compound & space group & case & theory & theoretical band gap [eV] & experiment \\
\hline
Sr2SiS4 & P21/m, monoclinic & - & DSH & 4.81 & optical gap 4.35 eV (roughly, the onset of absorption, at an unstated temperature, by diffuse reflectance, on a powder) \\
rhombohedral bismuth & R-3m, rhombohedral & -1.6% biaxial strain in the (11-20) plane & DFT-LDA & 0.00 & unstrained Bi (R-3m): smallest direct gap 0.01 eV (semimetal, gap at L point, approximate) \\